GaHfIr (P-62m, #189), H interstitial defect (H_i)
functional: r²SCAN
binding energy Eb of one inserted H atom: 0.02 eV
change in cell volume induced by one extra hydrogen atom: 6.4 Å³
change in total magnetization of the cell upon insertion of one H atom: -0.43 Bohr magnetons

B-type CoSi2 contact to 3 × 10²⁰ cm⁻³ doped Si with 1/3 monolayer of B in atomic plane 1
functional: r²SCAN
depth of the electron chemical potential in the slab's own bands: 0.00 eV
log10 specific contact resistivity, n-type: -8.35 Ω cm²
log₁₀(p-type contact resistivity ρc): -9.16 Ω cm²

BaPt (Pm-3m, #221), (211) slab
functional: r²SCAN+rVV10
surface energy σ: 0.8 J/m2

B4Os3 (P63/mmc, #194)
functional: r²SCAN
volume per atom: 10 A^3/atom

CsLiO4W (Cc, #9)
functional: r²SCAN
net spin moment: 0.0 μB per atom

S-doped Ti Σ7(21-30) GB
functional: PBE
grain boundary energy: 0.362 J/m2
grain boundary segregation energy: -0.609 eV per solute
segregation energy E_seg of the most weakly bound solute atom: -0.609 eV
GB excess volume: 0.385 Å

CaCu5-type Cu5Sr
functional: r²SCAN
calculated bandgap energy: 0.0 eV

HfO2: monoclinic HfO2 with 1 N and 1 O added, in charge state −1, structure a1f91e
functional: r²SCAN
total energy change from the initial state: -2.39 eV

half-Heusler AuSnY (F-43m, #216)
functional: r²SCAN+rVV10
net spin moment: 0.0 μB per atom

Au5Ga (P63/mcm, #193), (10-12) slab
functional: r²SCAN
surface energy σ: 0.8 J/m2

tetragonal FLaO
functional: r²SCAN+rVV10
stabilisation energy of the self-trapped hole relative to the delocalised hole: 0.66 eV
self-trapped hole level depth: 1.95 eV
activation energy for hole hopping: 0.04 eV

GeI2 (R-3m, #166)
functional: r²SCAN+rVV10
density: 5.06 g/cm^3
signed distance to the hull of all other phases (positive above): -40 meV atom⁻¹
E_coh per atom: 2.63 eV/atom
lab value: GeI2 (P-3m1): cohesive energy 2.31 eV per atom (heats of formation)

GaPt2SbZr2 (I-42d, #122)
functional: r²SCAN
calculated bandgap energy: 1.2 eV

ILaO (P4/nmm, #129)
functional: HSE06
calculated bandgap energy: 4.6 eV
lab value: optical gap 4.82 eV (powder, diffuse reflectance edge)

NpPa3 (Pm-3m, #221)
functional: PBE
density: 15.80 g/cm^3
E_coh per atom: 6.40 eV/atom
N(EF): 1.686 per eV per atom

PtZn2Zr (Fm-3m, #225), (110) slab
functional: r²SCAN
surface energy σ: 1.4 J/m2